Simulation summary

crystal; space group; system; theory; remark; result; experimental value
Ag4CuRuSc4; No. 65; -; N12; -; volume per atom 17.6 A^3/atom; -
InRh3; No. 221; -; WC; -; calculated bandgap energy 0.00 eV; -
RhPtCuAl; Pmmm; -; HSE06; -; volume per atom 13.3 A^3/atom; -
AgNi2Ta; No. 123; -; r2SCAN; -; lowest ω_opt(Γ) (< 0 if imaginary) 102.5 cm⁻¹; -
GeSn; No. 216; (001) in-plane biaxial strain of +3%; HSE06; doubtful; calculated bandgap energy 0.38 eV; -
AlLa2Si2; No. 71; -; HISS; without LO-TO splitting; highest Γ-point phonon frequency 341 cm⁻¹; -
RbScTe2; No. 194; (0001) in-plane biaxial strain of -0.8%; PBEsol; -; lowest ω_opt(Γ) (< 0 if imaginary) 32.28 cm⁻¹; -
HgMg2Te4Zn; No. 25; ε_biax = +1.6% in the (100) plane, all other strains zero; PBEsol; -; lowest ω_opt(Γ) (< 0 if imaginary) 27.72 cm⁻¹; -
FeGe2; I4/mcm; +1.6% biaxial strain in the (110) plane; LAK; -; calculated bandgap energy 0.00 eV; unstrained FeGe2 (I4/mcm): band gap = 0 eV (metallic, no gap)
CdZnS2; I-42d; on the lattice of MgZnS2; HSE06; -; calculated bandgap energy 2.82 eV; -
Mo2CoB2; Immm; +1% biaxial strain in the (001) plane; r2SCAN; without LO-TO splitting; highest Γ-point phonon frequency 614 cm⁻¹; -
CGaLi; No. 216; -; PET-OMat-S+D3(BJ) (machine-learned potential); -; volume per atom 9.9 A^3/atom; -
L12 MnNi3; -; uniaxial [110] strain of +2%; LDA (VWN); -; magnetization M 1.11 μB per atom; unstrained MnNi3 (Cu3Au type (L1_2), Pm-3m): saturation moment per atom = 1.02 μB
Sr2AgAuPd2Si4; C222; -; MS1; -; volume per atom 19.1 A^3/atom; -
In2Al2PAs3; P-4m2; +2% biaxial strain in the (110) plane, other dimensions held; r2SCAN+D4; -; "strain energy Es 9.337 meV per atom; mean in-plane stress (negative in compression) 2.908 GPa"; -
HfSe5TeTiZr; No. 1; -; BEEF-vdW; -; DOS within ~0.2 eV of EF 0.146 states/eV per atom; -